DFT results

- Ag2 Au4 Sn3 [C2/m, No. 12]: HSE06 hybrid DFT formation energy -0.05 eV/atom
- Au3 In1 Sc2 [P-3m1, No. 164], neutral vacancy on the scandium sublattice (next to 8 Au and 6 In), 36-atom supercell, referenced to the pure elements: r2SCAN meta-GGA energy of formation 2.58 eV
- C3 Si2 W1(100) surface [Imm2, No. 44], d_slab = 9.1 Å: optB88-vdW (remark: doubtful: it includes the strain energy of another functional's geometry) surface energy σ 2.07 J m⁻²
- Ba1 Cu2 In1 [R-3m, No. 166], neutral oxygen in an interstitial position, 32-atom supercell: BEEF-vdW density of states N(E) averaged over approximately EF ± 0.4 eV 0.500 states/eV per atom
- Co3 La1 Rh2 [Cmmm, No. 65]: r2SCAN meta-GGA density of states N(E) averaged over approximately EF ± 0.4 eV 1.071 states/eV per atom, spin polarization P close to the Fermi level -62.03 %, highest spin magnetic moment among all atomic sites 1.923 Bohr magnetons
- C4 Hf1 Si2 W1(11-20) surface [P3m1, No. 156], d_slab = 8.0 Å: HSE06 hybrid DFT (remark: doubtful: this k-mesh is coarse for a metal) valence band maximum below the vacuum level 4.23 eV
- Hf1 S1 Se3 Ti1, titanium-site vanadium in a sheet, 1 in every 6 substituted: r²SCAN+D3(BJ)-ATM (remark: doubtful: the moment doesn't fit the electron count, so bands are partly filled on this k-mesh) net spin magnetic moment per cell 1.42 Bohr magnetons, highest spin magnetic moment among all atomic sites 1.493 Bohr magnetons
- AuSbS2 [P-1]: PET-MAD-S 1.6 (machine-learned potential) formation energy -0.18 eV/atom
- Bi3 Mg8 Pt2 [Cmmm, No. 65]: r2SCAN meta-GGA density of states N(E) averaged over approximately EF ± 0.4 eV 0.284 states/eV per atom
- C2 N2 Nb3 Ti1 [R3m, No. 160], neutral vacancy on the titanium sublattice, 32-atom supercell: TASK density of states N(E) averaged over approximately EF ± 0.4 eV 0.296 states/eV per atom
- Cd2 Cu1 Ga1 S3 Te1 [Cm, No. 8]: DFT (PBEsol) electron effective mass 0.08 mₑ
- Ge2 Ir1 [Fm-3m, No. 225], neutral vacancy on the iridium sublattice, Ge-rich case, periodic cell with 24 atoms: rev-vdW-DF2 energy of formation 1.15 eV
- Ca4 Pb1 Te5(110) surface [I4/mmm, No. 139], d_slab = 9.5 Å: HSE06 hybrid DFT surface energy σ 0.30 J m⁻²
- CaPd2Au4 [I4/mmm], (101) surface, 4.2 Å film: HSE06 hybrid DFT calculated energy band gap 0.00 eV
- dicobalt diphosphate [C2/m, No. 12]: r2SCAN meta-GGA mass density 4.137 g/cc, average nearest-neighbor distance ⟨dNN⟩ 1.621 Å, lattice parameter β (conventional cell) 102.9 deg
- dipalladium silicide [P31m, No. 157], palladium-site calcium (4-fold site), 1 in every 18 substituted: HSE06 hybrid DFT (remark: doubtful: it includes the strain energy of another functional's geometry) ΔE_sub 2.35 eV
- Ga1 S6 Y3 [Cmc21, No. 36]: HSE06 hybrid DFT calculated largest spacing between adjacent energy levels near the Fermi level 3.091 eV, calculated occupied-unoccupied gap 3.091 eV; vs lab value: band gap 2.88 eV (powder, optical absorption edge)
- Fe1 In2 Rh4 Zn1 [P4/mmm, No. 123]: DFT (PBEsol) elastic stiffness c13 158.6 GPa, elastic stiffness c33 261.4 GPa, elastic stiffness c44 95.45 GPa, highest spin magnetic moment among all atomic sites 3.286 Bohr magnetons, VRH Poisson's ratio 0.330
- B7 C1 Sc4 [Cmmm, No. 65], small pair separation: DFT (PBEsol) density of states N(E) averaged over approximately EF ± 0.4 eV 0.276 states/eV per atom
- Y5Cu4Al [P4/mmm], (101) surface, 10.1 Å film: HSE06 hybrid DFT (remark: doubtful) density of states N(E) averaged over approximately EF ± 0.2 eV 0.634 states/eV per atom
- Cd2 Hg1 Mg1 Te4 [I-4, No. 82], tellurium-site iodine, 1 in every 16 substituted: r2SCAN meta-GGA lattice parameter a 6.614 Å, c 13.03 Å, mean dopant-site bond length (CN = 4) 3.136 Å, ΔV_atom/V_atom 1.859 %
- magnesium germanium diarsenide [I-42d, No. 122], germanium-site platinum, 1 in every 8 substituted: DFT (PBEsol) (remark: doubtful) calculated largest spacing between adjacent energy levels near the Fermi level 0.252 eV
- In3Al2P5 [C2]: HSE06 hybrid DFT calculated largest spacing between adjacent energy levels near the Fermi level 2.378 eV, calculated occupied-unoccupied gap 2.378 eV; vs lab value: In3Al2P5 (alloy, P63mc): band gap 2.23 eV (nanostructure, 300 K, photoluminescence)
- HfSHBr, In substituting for Hf in a sheet, 1 in 9: HSE06 hybrid DFT calculated largest spacing between adjacent energy levels near the Fermi level 3.002 eV, calculated occupied-unoccupied gap 0.000 eV